First-principles data

Al<sub>2</sub>PrSi<sub>2</sub> [P-3m1, no. 164] by r2SCAN meta-GGA -> B<sub>0</sub> 80 GPa
ScAlO<sub>3</sub> (scandium aluminate) [R-3, no. 148] by HSE06+D3 -> mean atomic volume 9.8 Å^3/atom [measured: ScAlO3 (Pnma): volume 9.30 Å³/atom (293 K, diffraction)]
(11-20) Mg<sub>4</sub>N<sub>2</sub>O surface [R3m, no. 160] by r2SCAN+rVV10 -> surface energy 1.62 J m-2
CsSe<sub>12</sub>Zr<sub>9</sub> [P31m, no. 157], NM calculation by r2SCAN meta-GGA -> mean atomic volume 27.0 Å^3/atom
(001) N<sub>4</sub>Na<sub>4</sub>WZn surface [I222, no. 23] by r2SCAN meta-GGA -> VBM depth below vacuum 3.31 eV
CdF2 [P42/mnm], (110) surface by HSE06, as a correction to r2SCAN+rVV10 -> ionization energy (HSE06) 9.83 eV, HSE06 electron affinity 4.85 eV [measured: CdF2 (Fm-3m): ionisation energy 11.7 eV (photoemission threshold, UPS); CdF2 (fluorite, Fm-3m): electron affinity 4 eV (single crystal, photoemission yield)]
AgAuO<sub>4</sub>Sc<sub>2</sub> [P2/c, no. 13] by HSE06 hybrid DFT -> calculated minimum direct energy gap 3.56 eV, calculated band gap with SOC 3.21 eV
(110) LiNi<sub>5</sub>Sn<sub>3</sub> surface [Cmcm, no. 63] by RPBE -> RPBE-calculated oxygen adsorption energy ΔE_O* 0.00 eV
(102) AlGaLa<sub>2</sub>N<sub>4</sub> surface [I-4, no. 82] by r2SCAN meta-GGA -> surface energy 1.21 J m-2
(101) LiNa<sub>14</sub> surface [P4<sub>2</sub>/mnm, no. 136] by r2SCAN meta-GGA -> surface energy 0.25 J m-2
(001) La<sub>4</sub>Ru surface [I4<sub>1</sub>/amd, no. 141] by r2SCAN meta-GGA -> vacuum work function 2.57 eV
Mo2Zn3Ge [P4132] by r2SCAN meta-GGA -> modulus of rigidity 83 GPa, Young's modulus of elasticity 216 GPa
PtSnTe [P213] by r2SCAN meta-GGA -> mean atomic volume 23.4 Å^3/atom
Al<sub>6</sub>Fe [Cmcm, no. 63] by r2SCAN, from the Fermi surface -> ⟨ω<sub>p</sub>⟩ 3.23 eV
N<sub>2</sub>NaRe [P-6m2, no. 187] by r2SCANh -> calculated energy band gap 0.71 eV
BeCu<sub>2</sub>GeS<sub>4</sub> [I-42m, no. 121] by r2SCAN meta-GGA -> theoretical density 4.08 g/cm^3, energy above the convex hull of competing phases 26 meV per atom, cohesive energy of the solid 4.00 eV/atom
O<sub>3</sub>TcV [R32, no. 155] by r2SCAN+U -> maximum atomic magnetic moment μ<sub>max</sub> 1.74 μ_B, μ<sub>0M</sub> 0.00 T
Ag<sub>9</sub>Ga<sub>2</sub>Pt<sub>7</sub> [P3m1, no. 156] by r2SCAN meta-GGA -> magnetic moment per atom 0.00 μB/atom
Ba<sub>5</sub>F<sub>2</sub>O<sub>4</sub> [P-3m1, no. 164] by r2SCAN+rVV10 -> mean atomic volume 20.5 Å^3/atom
(101) Gd<sub>2</sub>Mn<sub>2</sub>O<sub>7</sub> surface [Ima2, no. 46] by r2SCAN meta-GGA -> surface energy 1.28 J m-2
Li2Ca6NiCu3As6 [P-62m], (21-31) surface, no spin by r2SCAN+rVV10 (remark: perhaps lowered by a distortion) -> surface energy 1.08 J m-2
BNTi<sub>3</sub> [Pmn2<sub>1</sub>, no. 31] by r2SCAN meta-GGA -> magnetic moment per atom 0.00 μB/atom
Ag<sub>2</sub>CuPSe<sub>4</sub> [I-4, no. 82] by HSE06+D3 -> calculated minimum direct energy gap 1.51 eV, calculated band gap with SOC 1.44 eV, theoretical density 5.80 g/cm^3, energy above the convex hull of competing phases 20 meV per atom
BaHSi2B2O8F [Cm] by r2SCAN meta-GGA -> mean atomic volume 10.5 Å^3/atom
ScTa24As16S16 [Pm] by r2SCAN meta-GGA -> B<sub>0</sub> 87 GPa
Be<sub>12</sub>CN<sub>6</sub>O [R-3, no. 148] by r2SCAN meta-GGA -> calculated energy band gap 4.73 eV
BeNiTa [Imma, no. 74] by a learned potential, on a structure that the potential relaxed and DFT didn't -> equilibrium volume V<sub>0</sub> from ML force field relaxation only (no DFT relaxation) 11.97 Å^3/atom, MLIP formation energy (MLIP-relaxed structure, no DFT relaxation) -0.252 eV/atom, machine-learned force field energy above the hull of competing phases (MLFF-optimised geometry, not optimised by DFT) 91 meV per atom
(01-18) N<sub>2</sub>TiW surface [R3m, no. 160] by r2SCAN meta-GGA -> surface energy 2.22 J m-2
Cr2Sn3O8(P2O7)2 [P-1] by r2SCAN+rVV10 -> E<sub>f</sub> -2.08 eV/atom
monoclinic gallium telluride by an optimally tuned hybrid (PBE-based, with a spin-orbit correction) -> offset of the lowest direct gap above the band gap, calculated with the optimally tuned hybrid 0.02 eV
(0001) Mg<sub>2</sub>RhSi surface [P6<sub>3</sub>/mmc, no. 194], sites: 2 by RPA, on RPBE's structures -> E<sub>ads</sub>^RPA(CO) -0.30 eV
BrCd<sub>2</sub>PSe<sub>2</sub>Zn<sub>2</sub> [P222<sub>1</sub>, no. 17], neutral cadmium vacancy, cadmium-rich environment by r2SCANh -> defect formation enthalpy ΔH<sub>f</sub> 2.44 eV